DFT results

We ran revPBE on beta-titanium and found that its density of electronic states g(E) within roughly 0.2 eV on either side of the Fermi level is 2.313 states/eV per atom and its avg. Fermi velocity v<sub>F</sub> is 2.950 10⁵ m/s.
When CoSc<sub>3</sub>C<sub>4</sub> (space group Immm, #71) (uniaxial ε_[100] = -3%, ε<sub>⊥</sub> = 0) is calculated with SCAN, the density of electronic states g(E) within roughly 0.2 eV on either side of the Fermi level is 0.347 states/eV per atom.
We ran PBE on CoNi2Cu3Sn2 (space group Pm) (-1.5% uniaxial strain along [100]) and found that its density of electronic states g(E) within roughly 0.2 eV on either side of the Fermi level is 0.602 states/eV per atom.
When PtCoRuSi<sub>6</sub> (space group Imm2, #44) ((100) in-plane biaxial strain of +0.75%) is calculated with PBE, the density of electronic states g(E) within roughly 0.2 eV on either side of the Fermi level is 0.242 states/eV per atom, the strain energy per atom is 1.393 meV per atom and the mean in-plane stress σ<sub>∥</sub> (positive = tensile) is 2.067 GPa.
We ran PBE on Ni3Cu3InBi (space group Pm) and found that its density of electronic states g(E) within roughly 0.2 eV on either side of the Fermi level is 0.529 states/eV per atom.
When B<sub>2</sub>NSb (space group Cm, #8) is calculated with LDA, the density of electronic states g(E) within roughly 0.2 eV on either side of the Fermi level is 0.255 states/eV per atom and the avg. Fermi velocity v<sub>F</sub> is 6.934 10⁵ m/s.
We ran PBEsol on CrTiP (space group P-62m, #189) (P = 10 GPa) and found that its density of electronic states g(E) within roughly 0.2 eV on either side of the Fermi level is 0.487 states/eV per atom.
When Pb<sub>3</sub>Si<sub>5</sub> (space group Pmm2, #25) is calculated with PBEsol, the density of electronic states g(E) within roughly 0.2 eV on either side of the Fermi level is 0.279 states/eV per atom.
When ordered GaTe<sub>0.5</sub>S<sub>0.5</sub> (space group R-3m, #166) ((10-10) in-plane biaxial strain of +0.5%) is calculated with LDA, the density of electronic states g(E) within roughly 0.2 eV on either side of the Fermi level is 0.439 states/eV per atom, the avg. Fermi velocity v<sub>F</sub> is 8.233 10⁵ m/s, the strain energy per atom is 0.392 meV per atom and the mean in-plane stress σ<sub>∥</sub> (positive = tensile) is 0.508 GPa.
When copper gallium sulfide (CuGaS<sub>2</sub>) (space group P4/mmm, #123) (+3% uniaxial strain parallel to [001]) is calculated with PBEsol, the density of electronic states g(E) within roughly 0.2 eV on either side of the Fermi level is 0.385 states/eV per atom, the avg. Fermi velocity v<sub>F</sub> is 6.835 10⁵ m/s, the strain energy per atom is 6.715 meV per atom and the uniaxial stress σ (positive in tension) is 4.359 GPa.
When Cu<sub>2</sub>YLaSb<sub>4</sub> (space group P4mm, #99) (+1.2% uniaxial strain parallel to [100]) is calculated with PBEsol, the density of electronic states g(E) within roughly 0.2 eV on either side of the Fermi level is 0.321 states/eV per atom, the strain energy per atom is 0.996 meV per atom and the uniaxial stress σ (positive in tension) is 1.004 GPa.
When AlTiBi<sub>2</sub>O<sub>6</sub> (space group Fm-3m, #225) is calculated with r2SCAN (remark: doubtful), the density of electronic states g(E) within roughly 0.2 eV on either side of the Fermi level is 0.341 states/eV per atom.
We ran LDA on In<sub>2</sub>Ni<sub>3</sub>PBr (space group R3m, #160) ((0001) in-plane biaxial strain of +2%) and found that its density of electronic states g(E) within roughly 0.2 eV on either side of the Fermi level is 0.434 states/eV per atom and its strain energy per atom is 5.401 meV per atom.
When AuSbS<sub>2</sub> (space group P4mm, #99) is calculated with revPBE+D3(BJ), the density of electronic states g(E) within roughly 0.2 eV on either side of the Fermi level is 0.227 states/eV per atom and the avg. Fermi velocity v<sub>F</sub> is 10.62 10⁵ m/s.
We ran PBEsol on ordered Ti<sub>0.5</sub>Zr<sub>0.5</sub>Si<sub>2</sub> (space group F222, #22) and found that its density of electronic states g(E) within roughly 0.2 eV on either side of the Fermi level is 0.351 states/eV per atom.
We ran r²SCAN+rVV10 on NbPI (space group P-6m2, #187) ((0001) in-plane biaxial strain of +1.5%) and found that its density of electronic states g(E) within roughly 0.2 eV on either side of the Fermi level is 1.023 states/eV per atom.
When Pd2Si (space group P63/mmc) (at 20 GPa) is calculated with LDA, the density of electronic states g(E) within roughly 0.2 eV on either side of the Fermi level is 0.379 states/eV per atom.
When ordered RuGe<sub>0.25</sub>Si<sub>0.75</sub> (space group Pm, #6) (same cell size and shape as Pt<sub>4</sub>GeSi<sub>3</sub>) is calculated with PBEsol, the density of electronic states g(E) within roughly 0.2 eV on either side of the Fermi level is 0.950 states/eV per atom.
When rock-salt silicon carbide (space group Fm-3m, #225) is calculated with LDA, the density of electronic states g(E) within roughly 0.2 eV on either side of the Fermi level is 0.123 states/eV per atom and the energy difference ΔE with respect to the R3m phase is 670.0 meV per atom.
When CuCo (space group R-3m, #166) is calculated with LDA, the density of electronic states g(E) within roughly 0.2 eV on either side of the Fermi level is 1.018 states/eV per atom, the avg. Fermi velocity v<sub>F</sub> is 3.395 10⁵ m/s, the spin polarisation of the electronic states near the Fermi level is -65.90 % and the largest atomic spin magnetic moment is 1.565 μ_B.
We ran revTPSS on ScAg2Al (space group Fm-3m) and found that its density of electronic states g(E) within roughly 0.2 eV on either side of the Fermi level is 0.382 states/eV per atom and its avg. Fermi velocity v<sub>F</sub> is 6.171 10⁵ m/s.
When Al<sub>3</sub>CuNi<sub>3</sub>Fe (space group P4mm, #99) is calculated with PBE, the density of electronic states g(E) within roughly 0.2 eV on either side of the Fermi level is 0.518 states/eV per atom.
Experiment gives Co (Fm-3m) a Young's modulus of 199.7 GPa (β (fcc), 298 K) and a C11 of 225 GPa (298 K). Experiment gives Co (P63/mmc) a shear modulus of 76.3 GPa. We ran r2SCAN on fcc cobalt and found that its density of electronic states g(E) within roughly 0.2 eV on either side of the Fermi level is 0.643 states/eV per atom, its avg. Fermi velocity v<sub>F</sub> is 5.385 10⁵ m/s, its spin polarisation of the electronic states near the Fermi level is -60.84 %, its polycrystalline shear modulus in the Voigt-Reuss-Hill approximation is 110.7 GPa, its E<sub>Hill</sub> is 283.7 GPa and its elastic tensor component C<sub>11</sub> is 291.8 GPa.
When Zn<sub>4</sub>LaLiGe<sub>4</sub> (space group P4mm, #99) is calculated with PBEsol, the density of electronic states g(E) within roughly 0.2 eV on either side of the Fermi level is 0.193 states/eV per atom.
When sudburyite (palladium antimonide) is calculated with r2SCAN, the density of electronic states g(E) within roughly 0.2 eV on either side of the Fermi level is 0.448 states/eV per atom and the avg. Fermi velocity v<sub>F</sub> is 7.932 10⁵ m/s.
We ran r²SCAN+SOC on HfTiNbN3 (space group I4mm) and found that its density of electronic states g(E) within roughly 0.2 eV on either side of the Fermi level is 0.360 states/eV per atom.
When WPI (space group P-6m2, #187) is calculated with rev-vdW-DF2, the density of electronic states g(E) within roughly 0.2 eV on either side of the Fermi level is 0.662 states/eV per atom.
We ran LDA on Cu<sub>3</sub>Ru (space group C2/m, #12) and found that its density of electronic states g(E) within roughly 0.2 eV on either side of the Fermi level is 0.534 states/eV per atom and its avg. Fermi velocity v<sub>F</sub> is 4.083 10⁵ m/s.
When MoNb<sub>3</sub>N<sub>4</sub> (space group Pmm2, #25) (+3% uniaxial strain parallel to [010]) is calculated with LAK, the density of electronic states g(E) within roughly 0.2 eV on either side of the Fermi level is 0.279 states/eV per atom.
We ran PBEsol on HfV2N3 (space group P-3m1) (on the lattice of HfZr2N3) and found that its density of electronic states g(E) within roughly 0.2 eV on either side of the Fermi level is 0.624 states/eV per atom, its spin polarisation of the electronic states near the Fermi level is 20.93 %, its largest atomic spin magnetic moment is 0.458 μ_B, its directionally averaged bare plasma frequency is 2.605 eV, its basal-plane Drude plasma energy ħω_p is 2.922 eV and its c-axis Drude plasma frequency is 1.810 eV.
We ran r2SCAN on ordered Hf<sub>0.5</sub>Zr<sub>0.5</sub> (space group R-3m, #166) and found that its density of electronic states g(E) within roughly 0.2 eV on either side of the Fermi level is 1.410 states/eV per atom and its avg. Fermi velocity v<sub>F</sub> is 4.546 10⁵ m/s.
When AuPdGe<sub>2</sub> (space group Pmn2<sub>1</sub>, #31) is calculated with PBEsol, the density of electronic states g(E) within roughly 0.2 eV on either side of the Fermi level is 0.402 states/eV per atom.